| Formula | Space group | System | lab value | Theory | Remark | Result |
|---|---|---|---|---|---|---|
| MgCdSn2Sb4 | I-4 | - | - | HSE06 | - | computed smallest direct gap 0.585 eV |
| Ga₃AlN₃Sb | Cm | on the lattice of In3AlN3Sb | - | HSE12s+SOC | doubtful | computed smallest direct gap 0.545 eV |
| Cd4S3Se | I4/mmm | +2% uniaxial strain along [100] | - | HISS | - | computed smallest direct gap 2.074 eV; energy relative to the unstrained cell 2.414 meV/atom; uniaxial stress, positive in tension 1.809 GPa |
| CdI2-type GeI₂ | P-3m1 | - | band gap = 2.59 eV (optical measurement) | LDA | - | computed smallest direct gap 1.744 eV |
| Ga₃AlNAs₃ | Pmm2 | - | - | evGW@r²SCAN | - | computed smallest direct gap 0.917 eV |
| GeSi₃ | R-3 | - | - | HSE06 | doubtful | computed smallest direct gap 0.337 eV |
| InGa₃AlP₅ | Imm2 | - | - | r²SCAN+D4 | - | computed smallest direct gap 1.689 eV |
| SrO₃ | Aea2 | at 15 GPa | - | DD-PBE0 | - | computed smallest direct gap 6.441 eV |
| Cd₅PbSSe₅ | R3 | - | - | r²SCAN | - | computed smallest direct gap 1.453 eV |
| rock-salt ZnO | - | +0.75% uniaxial strain along [001] | unstrained ZnO (adamantine, P63mc): band gap = 3.3 eV (300 K) | QSGW | - | computed smallest direct gap 4.795 eV |
| Be₂C₃ | Pnnm | +1.2% uniaxial strain along [010] | - | PBEsol | - | computed smallest direct gap 2.077 eV |
| Ca₂SiGeO₆ | Pmc2₁ | - | - | evGW@r²SCAN | - | computed smallest direct gap 7.321 eV |
| KCdSbI5Br | P1 | - | - | HISS | - | computed smallest direct gap 3.377 eV |
| Al₂B₂P₃Sb | R3m | - | - | HISS | - | computed smallest direct gap 1.788 eV |
| anti-K2NiF4-type Ca₄Bi₂O | - | - | - | EV93 | - | computed smallest direct gap 1.166 eV |
| GaAlS₂Se | Cm | +0.5% biaxial strain in the (100) plane | - | LDA | - | computed smallest direct gap 1.789 eV |